DFT results

DFT (PBE) run on ordered Mg0.4Zn0.6O [#160] finished: lattice constant a = 3.271 Å, lattice constant c = 39.83 Å, density = 4.383 g/cm³, mean distance to the nearest neighbour = 1.994 Å, shortest distance from Mg to its first shell of neighbours = 1.986 Å, longest distance from Mg to its first shell of neighbours = 1.992 Å
SevenNet-l3i5 (machine-learned potential) run on ordered LiTa0.5Nb0.5O3 [#148] finished: lowest optical phonon at the zone centre (negative if imaginary) = -99.74 cm⁻¹
DFT (PBE) run on ordered AlP0.5Sb0.5 [#160], +3.6% shear strain between [1-100] and [11-20] (remark: without LO-TO splitting) finished: top optical phonon = 405 cm⁻¹
MACE-MPA-0 (machine-learned potential) run on Mg2GeSiO6 [R3] finished: energy of formation = -2.57 eV per atom
MACE-MPA-0 (machine-learned potential) run on TaInBa2O6 [#123] finished: lowest optical phonon at the zone centre (negative if imaginary) = -130.9 cm⁻¹
HSE06@PBE run on ordered Bi2Te1.5S0.5Se [#6], -3% uniaxial strain along [001], other dimensions held finished: calculated band gap = 0.78 eV
DFT (PBE) run on IrCoRu2Si8 [#160] (remark: doubtful: it includes the strain energy of another functional's geometry) finished: energy of formation = -0.35 eV per atom
r2SCAN meta-GGA run on GeBi2Te4, atomically thin sheet, +2% uniaxial strain along a shortest lattice vector, other dimensions held (remark: doubtful) finished: electron affinity = 4.35 eV
MACE-MPA-0 (machine-learned potential) run on ordered LiMnP0.5As0.5 [#99] finished: volume = 14.4 Å³ per atom
MACE-MPA-0+D3(BJ) (machine-learned potential) run on HfLi8O6 [#148], +1.5% biaxial strain in the (0001) plane finished: volume = 8.9 Å³ per atom
MACE-MPA-0 (machine-learned potential) run on ZrGeO4 [#65] finished: bulk modulus = 196 GPa [expt.: ZrGeO4 (I41/a): bulk modulus 238 GPa]
PBE+U run on CaPrCr2O6 [Pmn21] finished: volume = 11.6 Å³ per atom
MACE-MPA-0 (machine-learned potential) run on HfGeO4 [#59] (remark: doubtful: it relaxed to a cell whose proportions differ from the given one's by over 8%) finished: volume = 11.2 Å³ per atom [expt.: HfGeO4 (I41/a): volume 10.34 Å³/atom (diffraction)]
DFT (PBEsol) run on ordered TiTa0.5Nb0.5B4 [#47], +3% biaxial strain in the (100) plane finished: lattice constant a = 3.023 Å, lattice constant b = 5.456 Å, lattice constant c = 6.654 Å, density = 6.900 g/cm³, mean distance to the nearest neighbour = 1.986 Å, shortest distance from Nb to its first shell of neighbours = 2.455 Å
PBE+D3(BJ) run on Rb4SrSe2F2 [P4/mmm] finished: mean electron mass = 0.40 electron masses
MACE-MPA-0+D3(BJ) (machine-learned potential) run on Al2MgS2Se2 [#166], -0.8% biaxial strain in the (0001) plane (remark: without LO-TO splitting) finished: top optical phonon = 569 cm⁻¹